DFT results

[DFT (LDA)] Pt3Pd5W4 in No. 5: electronic density of states near the Fermi level (within about 0.4 eV) = 0.551 states/eV per atom
[r2SCAN+rVV10] Sn3NbSe8 in No. 156 (remark: doubtful: the average over energy may be far from the value at the Fermi level itself, and can even change the other way): electronic density of states near the Fermi level (within about 0.4 eV) = 0.217 states/eV per atom
[DFT (LDA)] FeSn2 (iron distannide) in No. 70, treated as non-magnetic: electronic density of states near the Fermi level (within about 0.4 eV) = 1.033 states/eV per atom
[DFT (r2SCAN)] Nb2TaTi3GeSi2 in No. 8: electronic density of states near the Fermi level (within about 0.4 eV) = 0.738 states/eV per atom, ΔE relative to the Amm2 configuration = -0.111 meV atom⁻¹
[rVV10] Sn2VS4Se2 in No. 8, AFM stacking of FM (001) layers: electronic density of states near the Fermi level (within about 0.4 eV) = 0.421 states/eV per atom, highest spin magnetic moment among all atomic sites = 0.911 μ_B, energy difference E − EFM (reference initialized as FM) = -0.14 meV per V atom
[DFT (r2SCAN)] Al7CoTa2Ti2 in No. 44, (001) biaxial strain, ε = -1%: electronic density of states near the Fermi level (within about 0.4 eV) = 0.482 states/eV per atom, spin polarization P close to the Fermi level = -6.81 %, highest spin magnetic moment among all atomic sites = 1.319 μ_B
[hybrid DFT (HSE06)] In5Ir2 in No. 15: electronic density of states near the Fermi level (within about 0.4 eV) = 0.212 states/eV per atom
[MS-PBEl] Nb3ZrSe8 in No. 166: electronic density of states near the Fermi level (within about 0.4 eV) = 0.507 states/eV per atom
[DFT-PBEsol] B5AlP5As in P3m1: electronic density of states near the Fermi level (within about 0.4 eV) = 0.135 states/eV per atom
[DFT (r2SCAN)] TaW3Se8 in P-6m2, +1.6% biaxial strain in the (0001) plane: electronic density of states near the Fermi level (within about 0.4 eV) = 0.199 states/eV per atom
[MVS] TaNbN2 in Pmm2, Pmm2 order with 25% unlike pairs: electronic density of states near the Fermi level (within about 0.4 eV) = 0.114 states/eV per atom
[DFT-PBEsol] Zn2Ni4Ti3Hf3 in No. 139, I4/mmm chemical order, 100% hetero-pairs: electronic density of states near the Fermi level (within about 0.4 eV) = 1.135 states/eV per atom
[DFT-PBEsol] Al3CuTi2 in No. 194, sheared by +1.2% between the [11-20] and [0001] axes: electronic density of states near the Fermi level (within about 0.4 eV) = 0.819 states/eV per atom, spin polarization P close to the Fermi level = -6.11 %, highest spin magnetic moment among all atomic sites = 0.260 μ_B, E_strained − E_unstrained = 0.582 meV atom⁻¹, σ_shear = 1.051 GPa
[DFT-PBEsol] La3Au3Al4Ga2 in Cm, +5.4% shear strain between [001] and [010]: electronic density of states near the Fermi level (within about 0.4 eV) = 0.518 states/eV per atom, E_strained − E_unstrained = 5.536 meV atom⁻¹, σ_shear = 1.495 GPa
[DFT-PBEsol] USb2 in Pnma: electronic density of states near the Fermi level (within about 0.4 eV) = 2.267 states/eV per atom, highest spin magnetic moment among all atomic sites = 1.954 μ_B [measured: USb2 (P4/nmm): ordered moment = 1.9 μB (single crystal, for U, elastic neutron scattering)]
[WC] Cu8CoTi7 in No. 25, +1.5% axial strain in the [001] direction: electronic density of states near the Fermi level (within about 0.4 eV) = 0.681 states/eV per atom
[PBEsol+SOC] PtMn3N in No. 115: electronic density of states near the Fermi level (within about 0.4 eV) = 0.819 states/eV per atom, highest spin magnetic moment among all atomic sites = 2.796 μ_B, maximum absolute site-resolved orbital moment m_orb = 0.045 μ_B
[HISS] SrCa3Pt2Pd in R-3m, R-3m order with 25% unlike pairs: electronic density of states near the Fermi level (within about 0.4 eV) = 0.271 states/eV per atom
[DFT-PBEsol] Hf7TaN4 in No. 156, (0001) biaxial strain, ε = +0.8%: electronic density of states near the Fermi level (within about 0.4 eV) = 0.594 states/eV per atom, E_strained − E_unstrained = 2.307 meV atom⁻¹, mean biaxial stress (tension positive) = 3.123 GPa
[r2SCAN+rVV10] PtSn2TaS8 in No. 10, (001) biaxial strain, ε = +0.5% (remark: doubtful: the average over energy may be far from the value at the Fermi level itself, and can even change the other way): electronic density of states near the Fermi level (within about 0.4 eV) = 0.229 states/eV per atom
[DFT (r2SCAN)] Sn2Zn4SeTe5 in No. 156: electronic density of states near the Fermi level (within about 0.4 eV) = 0.203 states/eV per atom
[DFT-PBEsol] Si5C in No. 10, (001) biaxial strain, ε = -0.75%: electronic density of states near the Fermi level (within about 0.4 eV) = 0.141 states/eV per atom
[DFT-PBEsol] Al9Rh5Cu in No. 146, 3 GPa: electronic density of states near the Fermi level (within about 0.4 eV) = 0.427 states/eV per atom
[DFT (LDA)] NbWSeTe3 in No. 156, sheared by +0.75% between the [1-100] and [11-20] axes: electronic density of states near the Fermi level (within about 0.4 eV) = 0.495 states/eV per atom
[OFR2] Nb7Hf2C6 in No. 1: electronic density of states near the Fermi level (within about 0.4 eV) = 0.330 states/eV per atom
[DFT (LDA)] Ti2Rh2Co2ZnAl in Imma: electronic density of states near the Fermi level (within about 0.4 eV) = 0.590 states/eV per atom
[DFT-PBEsol] PdPt2Co5 in No. 160, treated as non-magnetic: electronic density of states near the Fermi level (within about 0.4 eV) = 2.262 states/eV per atom
[DFT (r2SCAN)] Zn3Cr in No. 139, spin-polarized, FM: electronic density of states near the Fermi level (within about 0.4 eV) = 0.410 states/eV per atom, spin polarization P close to the Fermi level = -12.89 %, highest spin magnetic moment among all atomic sites = 3.489 μ_B
[hybrid DFT (HSE06)] In2TaO4 in No. 74: electronic density of states near the Fermi level (within about 0.4 eV) = 0.104 states/eV per atom
[hybrid DFT (HSE06)] Cu2Rh6Ca3Ba in No. 160, -1.2% axial strain in the [0001] direction: electronic density of states near the Fermi level (within about 0.4 eV) = 0.615 states/eV per atom, E_strained − E_unstrained = 1.029 meV atom⁻¹, longitudinal stress in uniaxial tension (+) or compression (−) = -1.579 GPa
[DFT-PBEsol] ZrCr4Se8 in No. 164, (0001) biaxial strain, ε∥ = +2.25%, ε⊥ = 0: electronic density of states near the Fermi level (within about 0.4 eV) = 0.420 states/eV per atom, spin polarization P close to the Fermi level = 60.42 %, highest spin magnetic moment among all atomic sites = 2.816 μ_B, E_strained − E_unstrained = 8.495 meV atom⁻¹, mean biaxial stress (tension positive) = 3.043 GPa
[HSE12s] CuSbAs in No. 198, 1 GPa: electronic density of states near the Fermi level (within about 0.4 eV) = 0.371 states/eV per atom